Q: What does PBE+U give for KBe3CoF9 (space group P-6c2, #188)?
A: The maximum atom-resolved spin moment is 2.820 μ_B.

Task: estimate the optB88-vdW result for MgZnV2F10 (space group C2).
Answer: maximum atom-resolved spin moment 1.841 μ_B

Task: estimate the PBE result for MgCdCu4O6 (space group Cm, #8).
Answer: maximum atom-resolved spin moment 0.285 μ_B

Task: estimate the r²SCAN result for AgCrGe2O6 (space group C2/c, #15).
Answer: maximum atom-resolved spin moment 2.880 μ_B

Task: estimate the r²SCAN result for MnGa4O7 (space group Cmcm, #63).
Answer: maximum atom-resolved spin moment 4.560 μ_B

Q: What does r²SCAN give for Ba2CrVO6 (space group Fm-3m, #225)?
A: The maximum atom-resolved spin moment is 2.720 μ_B.

Q: What does PBE give for LiFePO4 (space group I-4) (spins alternating (110) planes)?
A: The maximum atom-resolved spin moment is 3.511 μ_B and the total energy with respect to the ferromagnetically initialised solution is -5.14 meV per Fe atom.
As measured, LiFePO4 (olivine, orthorhombic, Pnma) has an ordered moment of 4.09 μB (for Fe, quoted from earlier work).

Q: What does HSE03 give for CoNiTi2O6 (space group R3, #146) (+3.6% uniaxial strain along [0001]) (remark: not the ground state)?
A: The maximum atom-resolved spin moment is 2.595 μ_B.

Task: estimate the PBEsol result for BaMnWHfO6 (space group F-43m, #216).
Answer: maximum atom-resolved spin moment 3.691 μ_B

Task: estimate the PBE result for Fe2Co4InSi (space group R-3m) (+3% biaxial strain in the (0001) plane, other dimensions held).
Answer: maximum atom-resolved spin moment 2.907 μ_B, energy relative to the unstrained structure 24.83 meV per atom and average in-plane stress (σ_xx + σ_yy)/2 (tensile > 0) 10.74 GPa

Q: What does PBE+U give for FeNiTi2O6 (space group R3, #146)?
A: The maximum atom-resolved spin moment is 3.412 μ_B.

Task: estimate the PBE+D3(BJ) result for TiVS4 (space group P-3m1, #164) (on the lattice of TiSnS4).
Answer: maximum atom-resolved spin moment 1.170 μ_B

Task: estimate the r²SCAN result for HfTi2VO8 (space group Imm2, #44).
Answer: maximum atom-resolved spin moment 0.990 μ_B

Task: estimate the HSEsol result for Ba2FeTaO6 (space group P4/mmm) (spins ferromagnetic).
Answer: maximum atom-resolved spin moment 4.228 μ_B

Q: What does PBE+U give for BaCoGe2O6 (space group C2/c)?
A: The maximum atom-resolved spin moment is 2.730 μ_B.

Q: What does r²SCAN give for Cr3Mn5O12 (space group R-3, #148)?
A: The maximum atom-resolved spin moment is 4.650 μ_B.